First-principles data

Within PBE, NbSiC2 (P-4m2, No. 115) is found to have a B0 of 186 GPa.

Sr2ZrRuO6 (I4/m, No. 87) was studied in r2SCAN, where its unit cell dimension a equals 5.667 Å, its lattice parameter c equals 8.123 Å, its crystallographic density Dx equals 5.901 g/cm^3, its average distance from each atom to its closest neighbor equals 2.125 Å, its smallest first-neighbour distance of ruthenium equals 1.983 Å and its longest center-to-vertex distance in the Ru coordination polyhedron equals 1.989 Å.

Within PBE, GeHf2N4 (Pm) (remark: doubtful: it includes the strain energy of another functional's geometry) is found to have a ΔEf of -0.9 eV/atom.

Within PBE, TaW3O8 (Pmmm, No. 47) (biaxial ε∥ = -2.25%, (100) plane) is found to have a volume per atom of 11 Å³/atom.

As measured, MnZn3 (Pm-3m) has a volume of 14.38 Å³/atom (diffraction). L12 MnZn3 (ferromagnetic (110) sheets with alternating magnetization) was studied in PBE, where its volume per atom equals 14 Å³/atom.

Within PBE, In2GaAlSe6 (R3, No. 146) (uniaxial strain ε = +3% along [0001]) is found to have a volume per atom of 25 Å³/atom.

SiPb (I-4m2, No. 119) was studied in PBEsol, where its volume per atom equals 23 Å³/atom.

AsGa2AlN4 (P-4m2) (at 6 GPa) was studied in PBE, where its theoretical E_gap equals 0.0 eV.

Within PBEsol, ordered ZnS0.75Se0.25 (P3m1, No. 156) is found to have a lowest zone-center optical phonon frequency (negative if imaginary) of 45.86 cm^-1, an average ε∞ of 6.344 and an orientationally averaged refractive index in the long-wavelength limit of 2.519.

Within LDA, In3Al3PSb5 (P3m1) is found to have a volume per atom of 30 Å³/atom.

Within RPBE, Sr4Sb2O (I4/mmm, No. 139) (at the lattice parameters of Ca4Sb2O) is found to have an average electron effective mass of 0.17 m_e.

MoNbAl6 (C2/m) (at 8 GPa) was studied in vdW-DF, where its DOS within ~0.2 eV of EF equals 0.418 states/eV per atom.

Experiment gives unstrained Ti2N (P42/mnm) a volume of 12.37 Å³/atom (diffraction). anti-rutile Ti2N (uniaxial strain ε = -1.5% along [100]) was studied in PBE, where its volume per atom equals 12 Å³/atom.

Within PBEsol, Y2AsPO8 (I-4m2, No. 119) is found to have a unit cell dimension a of 6.984 Å, a lattice parameter c of 6.150 Å, a crystallographic density Dx of 4.558 g/cm^3 and an average distance from each atom to its closest neighbor of 1.739 Å.

Sr2ZrHfO6 (I4/m, No. 87) (biaxial ε∥ = -3%, (110) plane) was studied in PBEsol, where its volume per atom equals 13 Å³/atom.

Fe3CoB4 (Pm) (+1% uniaxial strain along [001]) was studied in r2SCAN, where its magnetic moment per atom equals 0.7 μB per atom.

Within PBEsol, PtAuAg2Zn4 (Pmmm) is found to have a volume per atom of 15 Å³/atom.

AsB3O6 (C2, No. 5) (uniaxial strain ε = +3% along [001]) was studied in LDA, where its theoretical E_gap equals 4.4 eV.

Within PET-OMat-S (machine-learned potential), Cu2PbGeSe4 (I-4, No. 82) is found to have a C11 of 57.15 GPa, a C12 of 41.96 GPa, a C13 of 42.72 GPa, a C33 of 60.45 GPa and a C44 of -12.35 GPa.

Cd2SbTaAs4 (Pmm2, No. 25) (at the lattice parameters of Zn2SbTaAs4) was studied in PBEsol (remark: doubtful), where its DOS within ~0.2 eV of EF equals 0.268 states/eV per atom.

LuScAuGa (F-43m, No. 216) was studied in PBE, where its DOS within ~0.2 eV of EF equals 0.647 states/eV per atom and its mean carrier speed at the Fermi energy equals 3.835 10⁵ m/s.

Within PBE, SnGe2C (P-6m2, No. 187) is found to have a volume per atom of 20 Å³/atom.

CaHgAs (P6_3/mmc, No. 194) was studied in LDA, where its ΔEf equals -0.7 eV/atom.

Experiment gives Ge (Fd-3m) a volume of 22.63 Å³/atom (298 K, diffraction). β-tin Ge was studied in GFN1-xTB (tight binding), where its volume per atom equals 19 Å³/atom.

BAlP2 (P-4m2, No. 115) was studied in PET-OMat-S (machine-learned potential) (remark: without LO-TO splitting), where its highest Γ-point phonon frequency equals 670 cm^-1.

Within LDA, ScSbSTe2 (R3m, No. 160) is found to have a density of states at the Fermi energy of 0.009 states/eV per atom.

Within PBE, NbNiSi (Pnma) is found to have a ΔEf of -0.7 eV/atom.

A freestanding sheet of TiReS4 was studied in PBEsol+SOC, where its electron work function equals 5.8 eV.

W4SSe7 (P3m1) (+2.4% biaxial strain in the (0001) plane) was studied in r2SCAN, where its directional harmonic mean hole mass ⟨1/mh*⟩⁻¹ equals 0.773 m_e.

Within LDA, GeS (Pnma) (on the lattice of GeSe) is found to have a GH of 16.04 GPa, an isotropic Young's modulus in the Voigt–Reuss–Hill (VRH) scheme of 35.45 GPa and a Poisson's ratio (Voigt–Reuss–Hill average) of 0.105.

Within PBEsol, MgZnO2 (Cm) (-1.2% uniaxial strain along [010]) is found to have a volume per atom of 12 Å³/atom.

TiNbN2 (C2/m, No. 12) was studied in PBE, where its volume per atom equals 10 Å³/atom.